Computed values

| Compound | Symmetry | Functional | Result | measured |
|---|---|---|---|---|
| La2ScSn2 | P4/mbm | r²SCAN | mean La Bader volume 26.5 Å^3; mean Sc Bader volume 22.6 Å^3; mean Sn Bader volume 38.6 Å^3 | - |
| BaTi6O12 (barium titanium oxide) | P-1 | r2SCAN+U | mean Ba Bader volume 26.3 Å^3; mean Ti Bader volume 7.2 Å^3; mean O Bader volume 13.4 Å^3 | - |
| BiMg2RhO6 (bismuth magnesium rhodium oxide) | R3 | r²SCAN | C11 276 GPa; C12 112 GPa; C13 111 GPa; C33 232 GPa; C44 94.0 GPa; C14 -6.3 GPa | - |
| PaO2I | Cmcm | r2SCAN+rVV10 | B/G 1.68; longitudinal sound velocity vL 3.62 km s⁻¹; transverse acoustic velocity 2.09 km s⁻¹; vm 2.32 km s⁻¹; θD 240 K; minimum lattice thermal conductivity 0.53 W/(m·K) | - |
| Co-Pt compound CoPt2 | Cm | r²SCAN | density of states at the Fermi level with spin-orbit coupling 0.79 per eV per atom; cohesive energy Ec including the spin-orbit interaction 5.01 eV/atom | - |
| Hg9(AsO4)4 | R3c | r²SCAN | ab-plane hole mass 11 mₑ; hole eff. mass (c direction) 7.7 mₑ | - |
| BaFeF5 (barium iron fluoride) | C2/c | r2SCAN+U | cell volume per atom 15 A^3/atom | BaFeF5 (P21/c): volume 15.30 Å³/atom (diffraction) |
| Ba3InSn8 | P3m1 | r²SCAN | imaginary dielectric function ε2 (interband only) at 0.5 eV 123; imaginary dielectric function ε2 (interband only) at 0.75 eV 87; imaginary dielectric function ε2 (interband only) at 1 eV 62; imaginary dielectric function ε2 (interband only) at 1.25 eV 52; imaginary dielectric function ε2 (interband only) at 1.5 eV 38; imaginary dielectric function ε2 (interband only) at 2 eV 24 | - |
| Y-Sc-Rh compound YSc3Rh | Pmmn | r²SCAN | C44 24.7 GPa; C55 11.5 GPa; C66 29.2 GPa | - |
| C14H42CdN4O16 | C2 | r²SCAN | bandgap (r2SCAN, SOC not included) 5.09 eV | - |
| Ti4Co2Pt3 | P-3m1 | r²SCAN | mean Ti Bader volume 9.4 Å^3; mean Co Bader volume 14.4 Å^3; mean Pt Bader volume 22.4 Å^3 | - |
| MnP2O8 | C2/c | r2SCAN+U | cell volume per atom 12 A^3/atom | - |